1. AuNCO [R3̄]: DFT (LDA) (remark: doubtful) conduction-band effective mass 1.52 m0
2. V₅ZnC₂ [Immm]: HSEsol density of states N(E) averaged over approximately EF ± 0.2 eV 0.344 states/eV per atom
3. C10H6N2O4 [P-1], at 3 GPa: HSE06+D3(BJ) calculated bandgap 2.8 eV
4. Zr₂Pd₇ [C2/m]: DFT-r2SCAN density of states N(E) averaged over approximately EF ± 0.2 eV 0.523 states/eV per atom
5. famatinite-type Cu₃SbSe₄, +2% [001] uniaxial strain, lateral dimensions fixed: DFT-PBEsol density of states N(E) averaged over approximately EF ± 0.2 eV 0.352 states/eV per atom, elastic strain energy 1.665 meV/atom, uniaxial stress (tension positive) 1.695 GPa
6. Pb2SnS3 [Amm2], -0.5% uniaxial strain along [001]: rev-vdW-DF2 calculated minimum direct band gap 0.790 eV
7. Sn₃STe₂ [Cm]: DFT-PBEsol cell volume per atom 28 Å3/atom
8. Y₃Fe₂B₂N₃ [I4/mmm], AFM, alternating (101) planes: optB86b-vdW net spin moment 0.0 μ_B/atom
9. IrRuZnGa [F4̄3m], +1% (110) biaxial strain: DFT-r2SCAN density of states N(E) averaged over approximately EF ± 0.2 eV 0.894 states/eV per atom, Fermi velocity averaged over the Fermi surface 4.541 10⁵ m/s, elastic strain energy 3.141 meV/atom, direction-averaged in-plane stress σip (positive for tension) 3.758 GPa
10. alpha-Cr, under biaxial strain of +1% in the (001) plane, other dimensions fixed: DFT (LDA) density of states N(E) averaged over approximately EF ± 0.2 eV 0.692 states/eV per atom, Fermi velocity averaged over the Fermi surface 5.392 10⁵ m/s, elastic strain energy 4.856 meV/atom, direction-averaged in-plane stress σip (positive for tension) 6.911 GPa
11. CuIn₂Bi [R3m]: OFR2 calculated bandgap 0.0 eV
12. AlPSnS [P3m1]: LDA+SOC calculated minimum direct band gap 0.890 eV
13. Ru₇Ir [P4/mmm]: DFT (LDA) (remark: doubtful: it includes the strain energy of another functional's geometry) formation energy per atom 0.6 eV per atom
14. Co₂Sn₃Pb [Pn3̄m]: DFT-PBEsol formation energy per atom 0.0 eV per atom
15. La6GdSe8 [Fm-3m]: DFT-HSE06 minimum optical phonon frequency ω_min at the Γ point (imaginary modes negative) 65.64 1/cm
16. Ti₂TaRu [Ama2]: DFT-HSE06 calculated bandgap 0.0 eV
17. zincblende MgTe, external pressure of 3 GPa: B3PW91 calculated minimum direct band gap 4.001 eV; vs observed: MgTe (F-43m) at ambient pressure: band gap 3.5 eV (quoted in the Experimental column of Table 1)
18. AsAlNSb [P3m1]: DFT-HSE06 calculated minimum direct band gap 0.650 eV
19. Na₃LiGa₄C₄ [P6̄m2]: DFT-PBEsol (remark: without LO-TO splitting) maximum zone-center phonon frequency (no LO-TO splitting) 723 1/cm
20. AuSnSb [P3m1]: DFT-PBEsol θD from elastic constants 157.5 K
21. Zr₃Ga₃Al₂ [Pmmm]: optB86b-vdW density of states N(E) averaged over approximately EF ± 0.2 eV 0.506 states/eV per atom
22. Ni₂PtAl₃ [P3m1], -1% (101̄0) biaxial strain: DFT-r2SCAN calculated bandgap 0.0 eV
23. AgC2N3 [Pnma], +1.2% biaxial strain in the (100) plane: HSE12s calculated bandgap 5.0 eV
24. Sc₂LiAgTe₄ [Ima2]: PET-MAD-S 1.6 (machine-learned potential) formation energy per atom -1.1 eV per atom